Within r²SCAN, CaB₁₂ (space group Fm3̄m, cubic) is found to have an atomic volume of 8 Å³ per atom. RbAsCl₄ (space group P2₁/c, monoclinic) was studied in r²SCAN+rVV10, where its atomic volume equals 31 Å³ per atom. PdRe₃ (space group Pm3̄m, cubic) was studied in r²SCAN, where its atomic volume equals 15 Å³ per atom. Within r²SCAN, Ba2InGaO5 (space group Imma) is found to have an atomic volume of 16 Å³ per atom. As measured, In (I4/mmm) has a volume of 25.49 Å³/atom (diffraction). fcc In was studied in r²SCAN, where its atomic volume equals 26 Å³ per atom. As measured, Nd4O4Se3 (Amm2) has a volume of 19.66 Å³/atom (293 K, diffraction). Within r²SCAN, Nd₄O₄Se₃ (space group Amm2, orthorhombic) is found to have an atomic volume of 20 Å³ per atom. Mo₈Sc₇CoBa₁₆O₄₈ (space group Fmmm, orthorhombic) was studied in r²SCAN+U, where its atomic volume equals 14 Å³ per atom. Co2Be (space group I4/mmm) was studied in r²SCAN, where its atomic volume equals 9 Å³ per atom. Within r²SCAN+rVV10, ZrCu₂Tl₂Te₄ (space group C222, orthorhombic) is found to have an atomic volume of 29 Å³ per atom. Within r²SCAN, LaSbS₃ (space group P2₁2₁2₁, orthorhombic) is found to have an atomic volume of 25 Å³ per atom. Au₂YSi₂ (space group I4/mmm, tetragonal) was studied in GGA-PBEsol, where its atomic volume equals 18 Å³ per atom. Cd3Te2Se (space group Cc) was studied in r²SCAN+rVV10, where its atomic volume equals 32 Å³ per atom. Within HSE, Mn2V3O8 (space group C2/m) is found to have an atomic volume of 11 Å³ per atom. In experiments on Mo15Se19 (R-3c), the volume is 22.53 Å³/atom (diffraction). Mo₁₅Se₁₉ (space group R3̄c, rhombohedral) was studied in r²SCAN, where its atomic volume equals 23 Å³ per atom. Al₇Fe₅Y (space group Imm2, orthorhombic) was studied in r²SCAN, where its atomic volume equals 15 Å³ per atom. Within r²SCAN+rVV10, PdAg₂F₄ (space group I4/mmm, tetragonal) is found to have an atomic volume of 15 Å³ per atom. GaZnAgSe₃ (space group Cm, monoclinic) was studied in r²SCAN+rVV10, where its atomic volume equals 24 Å³ per atom. In experiments on K3CrO8 (I-42m), the volume is 14.14 Å³/atom (173 K, diffraction). K₃CrO₈ (space group I4̄2m, tetragonal) was studied in r²SCAN, where its atomic volume equals 14 Å³ per atom. InCo₂Lu₆ (space group Immm, orthorhombic) was studied in r²SCAN, where its atomic volume equals 23 Å³ per atom. wurtzite-derived MgGeN₂ was studied in r²SCAN+rVV10, where its atomic volume equals 12 Å³ per atom. Hf₃Sc₂Ge₄ (space group Pnma, orthorhombic) was studied in r²SCAN+rVV10, where its atomic volume equals 19 Å³ per atom. Within r²SCAN, Sn₁₆Be₁₅BP₃₂ (space group P4̄, tetragonal) is found to have an atomic volume of 20 Å³ per atom. Hf14ZrVO32 (space group P1) was studied in r²SCAN, where its atomic volume equals 11 Å³ per atom. Within r²SCAN, Zn₆Ni₆Sc (space group Immm, orthorhombic) is found to have an atomic volume of 13 Å³ per atom.